First-principles data

Crystal	Space group	System	Functional	Result	lab value
trigonal Zr4SSe6Te	P3m1	biaxial ε∥ = -0.5%, (0001) plane	PBE+D3(BJ)	lattice strain Δd/d0 of the (0001) planes 0.207 %	-
ZrTi2PdSi4	Pmmm	-	GGA-PBE	D(E) averaged from about 0.2 eV below to about 0.2 eV above EF 0.632 states/eV per atom	-
Mo5B2Si	I4/mcm	-	GGA-PBEsol	D(E) averaged from about 0.4 eV below to about 0.4 eV above EF 0.619 states/eV per atom	-
cubic Sr2MnWO6	Fm-3m	with the lattice vectors of Sr2CuWO6	r²SCAN	D(E) averaged from about 0.2 eV below to about 0.2 eV above EF 0.136 states/eV per atom; spin polarization near the Fermi level 24.25 %; largest single-site spin moment (m_max) 4.383 μ_B	unstrained Sr2MnWO6 (P21/c): ordered moment 4.54 μB (for Mn, 2.4 K, neutron powder diffraction)
Ga5ScN6	R3	-	r²SCAN	elastic constant C13 112.9 GPa; elastic constant C33 295.6 GPa; elastic constant C44 86.50 GPa; Poisson's ratio from the Hill-averaged bulk and shear moduli 0.290; polycrystalline longitudinal sound velocity 7.372 km s⁻¹; polycrystalline shear wave velocity 4.008 km s⁻¹	-
monoclinic YSc2AlN4	C2/m	-	GGA-PBEsol	calculated band gap 0.23 eV	-
rutile GeO2	-	-	GLLB-SC	calculated lowest direct band-gap energy E_dir 3.179 eV	band gap 4.68 eV (rutile)
orthorhombic In3AlSb2P2	Amm2	-	PET-OMat-S+D3(BJ) (machine-learned potential)	shear modulus (VRH average) 25.59 GPa; polycrystalline Young's modulus (Hill) 66.26 GPa; Poisson's ratio from the Hill-averaged bulk and shear moduli 0.295; estimated Vickers hardness (empirical correlation) 3.863 GPa; polycrystalline longitudinal sound velocity 4.225 km s⁻¹; polycrystalline shear wave velocity 2.279 km s⁻¹	-
trigonal Mg6S5Se	P3m1	biaxial ε∥ = -2%, (10-10) plane	SevenNet-0 (machine-learned potential)	energy relative to the unstrained structure 4.935 meV/atom; mean in-plane stress σ∥ (positive = tensile) -1.653 GPa	-
orthorhombic Al3B5N8	Pmm2	-	HSE06@PBE	calculated lowest direct band-gap energy E_dir 4.104 eV	-
LiMnF3	R-3	-1% biaxial strain in the (11-20) plane	r²SCAN	calculated band gap 3.77 eV	-
tetragonal ordered SnS0.5Te0.5	P4/mmm	-	mBJ	calculated band gap 0.00 eV	-